1. La<sub>2</sub>GaAl<sub>2</sub>As (space group Imm2): DFT (PBEsol) mean atomic volume 23.0 Å3/atom
2. LaCuSbO (space group P4/nmm): revPBE mean atomic volume 21.5 Å3/atom
3. ordered Cd<sub>0.75</sub>Zn<sub>0.25</sub>Te (space group P-43m): PET-MAD-S 1.6+D3(BJ) (machine-learned potential) mean atomic volume 32.8 Å3/atom
4. alpha-gallium(III) oxide (space group R-3c): MACE-MPA-0 (machine-learned potential) mean atomic volume 10.0 Å3/atom [experiment: Ga2O3 (C2/m): volume = 10.44 Å³/atom (273 K, diffraction)]
5. PdCrSb<sub>2</sub> (space group P-3m1): DFT (PBEsol) mean atomic volume 20.0 Å3/atom
6. PtNi<sub>2</sub>Si<sub>3</sub> (space group P-4m2): DFT (PBEsol) mean atomic volume 13.5 Å3/atom
7. GeSiCSn (space group R3m): PET-MAD-S 1.6 (machine-learned potential) mean atomic volume 18.5 Å3/atom
8. TiSn<sub>3</sub>O<sub>8</sub> (space group C222): MACE-MPA-0 (machine-learned potential) mean atomic volume 13.5 Å3/atom
9. Rh<sub>3</sub>Pt (space group Pm-3m): DFT (PBEsol) mean atomic volume 13.9 Å3/atom
10. ordered Ge<sub>0.25</sub>Si<sub>0.75</sub> (space group R3m): r2SCAN meta-GGA mean atomic volume 20.7 Å3/atom
11. CdHgMgTe<sub>3</sub> (space group Imm2): DFT (PBEsol) (remark: doubtful: it relaxed to a cell whose proportions differ from the given one's by over 8%) mean atomic volume 34.1 Å3/atom
12. ordered Hf<sub>0.5</sub>Ti<sub>0.5</sub>S<sub>2</sub> (space group P2/m): MACE-MPA-0+D3(BJ) (machine-learned potential) mean atomic volume 20.2 Å3/atom
13. Ge4SSeTe2 (space group P21/m): DFT-LDA mean atomic volume 23.0 Å3/atom
14. ZnP2 (space group P41212): PET-OMat-S (machine-learned potential) mean atomic volume 20.2 Å3/atom [experiment: volume = 19.82 Å³/atom (diffraction)]
15. NiPdSi2 (space group Pmn21): PET-OMat-S (machine-learned potential) mean atomic volume 13.6 Å3/atom
16. PbZrS<sub>3</sub> (space group Pnma): DFT-LDA mean atomic volume 22.2 Å3/atom [experiment: volume = 23.63 Å³/atom (diffraction)]